Computed values

formula & space group & case & experimental value & theory & remark & calculated smallest direct gap [eV] \\
\hline
MoW3S8 & Imm2 & -0.5% uniaxial strain along [100] & Mo0.25W0.75S2 (alloy, P63/mmc): optical gap = 1.9 eV (1 layer, reflectance contrast at room temperature) & LDA & - & 1.619 \\
ordered PdSe$_{0.5}$S$_{1.5}$ & P2$_{1}$ & - & - & HSE06 & doubtful & 1.602 \\
CsKIn2F6 & R3 & - & - & RS-DDH & - & 5.780 \\
AlBiMg$_{2}$O$_{6}$ & R3 & - & - & HSEsol & - & 3.279 \\